Task: estimate the SevenNet-0 (machine-learned potential) result for GaNbF6 in Fm-3m.
Answer: C11 29.27 GPa, C12 11.07 GPa and C44 -0.50 GPa

Q: What does GGA-PBEsol give for gamma-TeO2 (under uniaxial strain of -3.6% in the [100] direction)?
A: The lowest q = 0 optical phonon frequency ν_opt (minus sign if imaginary) is 58.00 cm^-1, the ε∞ (isotropic average) is 5.729 and the polarization-averaged long-wavelength refractive index is 2.393.
In the lab, unstrained TeO2 (alpha, tetragonal paratellurite, P41212) shows an electronic permittivity of 5.38 (single crystal, along c, 300 K, FT-IR reflectance). In the lab, unstrained TeO2 (phase not stated) shows a refractive index of 2.35 (visible).

Task: estimate the GGA-PBEsol result for ordered BeZnTe1.5S0.5 in Pm (remark: doubtful).
Answer: static dielectric constant 10

Task: estimate the GGA-PBEsol result for TaV2Mo5 in I4/mmm.
Answer: density of states within about 0.2 eV of the Fermi energy 0.547 states/eV per atom, GH 100.5 GPa, Young's modulus (Voigt–Reuss–Hill average) 266.2 GPa, C11 374.9 GPa, C12 218.8 GPa and C13 159.7 GPa